{"compound": "ordered MoSe₀.₅S₁.₅", "system": "2D sheet", "method": "DFT (LDA)", "remark": "doubtful", "electron affinity [eV]": 4.03}
{"compound": "double perovskite Ba2MnMoO6", "space_group": "Fm-3m", "method": "DFT-r2SCAN", "largest spin moment on one atom [μB]": 4.456, "experimental value": "ordered moment = 3.87 μB (for Mn, 1.5 K, neutron powder diffraction)"}
{"compound": "zinc-blende GaAs", "method": "PET-MAD-S 1.6 (machine-learned potential)", "volume [Å³ per atom]": 22.8, "experimental value": "volume = 22.59 Å³/atom (diffraction)"}
{"compound": "Ge3Si3N8", "space_group": "Pm", "system": "Ga substituting for Ge (site 2 of 3), 1 in 6", "method": "DFT-r2SCAN", "lattice constant a [Å]": 7.800, "lattice constant b [Å]": 2.995, "lattice constant c [Å]": 7.894, "mean distance from the doped site to its 4 nearest neighbours [Å]": 1.871, "change in volume per atom [%]": 0.956}
{"compound": "(11-20)-oriented rhombohedral ordered Ge₀.₂₅Si₀.₇₅ surface", "space_group": "R3m", "system": "H-terminated 3.9 Å slab", "method": "DFT-PBE", "ionization potential [eV]": 5.04}
{"compound": "(110)-oriented orthorhombic CoNiCu surface", "space_group": "Imm2", "system": "thickness t = 10.1 Å", "method": "optB88-vdW", "density of states within about 0.2 eV of the Fermi level [states/eV per atom]": 1.179, "spin polarisation near the Fermi level [%]": -74.94, "largest spin moment on one atom [μB]": 1.705}
{"compound": "triclinic Mg₆CdHgZn₄O₁₂", "space_group": "P1", "method": "DFT-PBEsol", "remark": "doubtful", "hole mass (harmonic mean over directions) [m_e]": 1.049}
{"compound": "orthorhombic ordered FeSe₀.₂₅Te₀.₇₅", "space_group": "Amm2", "system": "2D sheet, 2L", "method": "PBE+D3(BJ)", "computed band gap [eV]": 0.00}
{"compound": "orthorhombic ordered Ge₀.₅Si₀.₅O₂", "space_group": "Cmmm", "method": "DFT-PBE", "volume [Å³ per atom]": 8.9}
{"compound": "tetragonal CdTeMoO₆", "space_group": "P-42₁m", "system": "2D sheet, 2L", "method": "rev-vdW-DF2", "electron affinity [eV]": 5.16}
{"compound": "In2ScAlO6", "space_group": "Cm", "method": "DFT-PBE", "formation energy [eV per atom]": -2.30}
{"compound": "orthorhombic Cs₂PbSnIBr₅", "space_group": "Pmmm", "method": "DFT-PBEsol", "density [g/cm³]": 4.556, "mean distance to the nearest neighbour [Å]": 3.133, "lattice constant a [Å]": 5.801, "lattice constant b [Å]": 6.046, "lattice constant c [Å]": 11.62, "mean distance from Br to its 2 nearest neighbours [Å]": 2.927}
{"compound": "(100)-oriented monoclinic AlBP₂ surface", "space_group": "C2/m", "system": "thickness t = 11.7 Å", "method": "PBE+D3", "work function [eV]": 5.51}
{"compound": "rhombohedral Ti₂Mo₂C₃", "space_group": "R3m", "method": "LAK", "density of states within about 0.4 eV of the Fermi level [states/eV per atom]": 0.446}
{"compound": "AlAs", "system": "(110) film, about 14 Å thick", "method": "DFT-r2SCAN", "computed band gap [eV]": 1.15}
{"compound": "Hf4ZrN5", "space_group": "I4/mmm", "system": "Sn substituting for Hf (site 2 of 2), 25% Sn", "method": "DFT-PBEsol", "density of states within about 0.4 eV of the Fermi level [states/eV per atom]": 0.252}
{"compound": "ZnAl₂O₄ spinel", "method": "DFT-PBEsol", "volume [Å³ per atom]": 9.5, "experimental value": "volume = 9.44 Å³/atom (diffraction)"}
{"compound": "monoclinic BaPSe₃", "space_group": "P2₁/c", "method": "DFT-HSE06", "computed smallest direct gap [eV]": 3.136}
{"compound": "Ga2Al3As5", "space_group": "P1", "system": "neutral Ga vacancy (site 1 of 2), 30-atom cell, from the pure elements", "method": "DFT-PBE", "remark": "doubtful: it includes the strain energy of another functional's geometry", "formation energy [eV]": 3.15}
{"compound": "monoclinic YScTa₂O₈", "space_group": "P2", "method": "DFT-r2SCAN", "remark": "doubtful: it includes the strain energy of another functional's geometry", "formation energy [eV per atom]": -3.53}
{"compound": "D03 Fe3Ga", "space_group": "Fm-3m", "system": "(110) surface, 4.0 Å film", "method": "DFT-PBEsol", "density of states within about 0.2 eV of the Fermi level [states/eV per atom]": 1.041, "spin polarisation near the Fermi level [%]": -54.41, "largest spin moment on one atom [μB]": 2.615}
{"compound": "tetragonal Li₂CdGeSe₄", "space_group": "I-42m", "method": "DFT-HSE06", "computed widest gap near the Fermi level [eV]": 2.475, "computed gap between filled and empty levels [eV]": 2.475, "experimental value": "Li2CdGeSe4 (orthorhombic): band gap = 2.5 eV"}
{"compound": "cubic LuH₂", "system": "neutral vacancy on the Lu sublattice (VLu), supercell size: 24 atoms, chemical potential limit: Lu-rich", "method": "DFT-r2SCAN", "formation energy [eV]": 3.36}
{"compound": "rhombohedral MoCoNiSi₃", "space_group": "R3m", "method": "DFT-PBEsol", "density of states within about 0.2 eV of the Fermi level [states/eV per atom]": 0.624}
{"compound": "TiNbRu4Al2", "space_group": "R-3m", "system": "(11-20) surface, 10.7 Å film", "method": "DFT-PBE", "work function [eV]": 4.65}
{"compound": "(001)-oriented orthorhombic PdSn₄ surface", "space_group": "Ccce", "system": "thickness t = 6.5 Å", "method": "DFT-PBE", "work function [eV]": 4.14}
{"compound": "(100)-oriented tetragonal GaSn surface", "space_group": "I-4m2", "system": "thickness t = 8.3 Å", "method": "DFT-PBE", "mean distance to the nearest neighbour [Å]": 2.829, "distance between the film's outermost nuclei [Å]": 5.625, "shortest distance between two atoms [Å]": 2.811}
{"compound": "rhombohedral CaHgF₂I₂", "space_group": "R-3m", "method": "WC", "volume [Å³ per atom]": 24.7}
{"compound": "monoclinic HfI₄", "space_group": "P2/c", "method": "PW91", "remark": "doubtful: it includes the strain energy of another functional's geometry", "formation energy [eV per atom]": -1.09, "experimental value": "HfI4 (C2/c): formation enthalpy = -493.7 kJ/mol, or -1.023 eV/atom (298.15 K)"}
{"compound": "6H-SiC", "method": "PBEsol+D3", "computed widest gap near the Fermi level [eV]": 1.908, "computed gap between filled and empty levels [eV]": 1.908, "experimental value": "band gap = 2.86 eV (6H, 298 K, indirect)"}
{"compound": "(11-20)-oriented trigonal Zn₄SSe₂Te surface", "space_group": "P3m1", "system": "thickness t = 6.0 Å", "method": "DFT (LDA)", "remark": "doubtful: it includes the strain energy of another functional's geometry", "surface energy [J/m²]": 0.49}
{"compound": "(10-10)-oriented α-NiS surface", "system": "thickness t = 5.9 Å", "method": "DFT-PBE", "remark": "doubtful", "density of states within about 0.2 eV of the Fermi level [states/eV per atom]": 0.545}